1. HfWN2 (P-6), -0.8% biaxial strain in the (10-10) plane: LDA volume 11 Å³ per atom
2. cubic PtSTe (F4̄3m, no. 216): r2SCAN bulk modulus 51 GPa
3. cubic MnMoAs (P4̄3m, no. 215), uniaxial strain ε = -0.75% along [110]: PBEsol density of states within about 0.4 eV of the Fermi level 0.469 states/eV per atom, energy relative to the unstrained cell 0.507 meV/atom, uniaxial stress, positive in tension -1.455 GPa
4. tetragonal Fe₂UGe₂ (I4/mmm, no. 139): BEEF-vdW density of states within about 0.2 eV of the Fermi level 0.972 states/eV per atom, spin polarisation near the Fermi level 38.24 %, largest spin moment on one atom 2.160 μB
5. C8H6Se2 (P21/c): TM (remark: doubtful: it includes the strain energy of another functional's geometry) formation energy 0.1 eV per atom
6. YNi4B (P6/mmm): vdW-DF2 theoretical band gap 0.0 eV; vs experiment: band gap 0 eV (a metal, no gap)
7. orthorhombic Ti₂ZrBa₃O₉ (Amm2, no. 38), +0.5% equibiaxial strain in (001): GW (G0W0@r2SCAN) theoretical smallest direct gap 3.699 eV
8. rhombohedral C₄F₆ (R3̄m, no. 166): r2SCAN+D3(BJ) (remark: doubtful) theoretical band gap 6.5 eV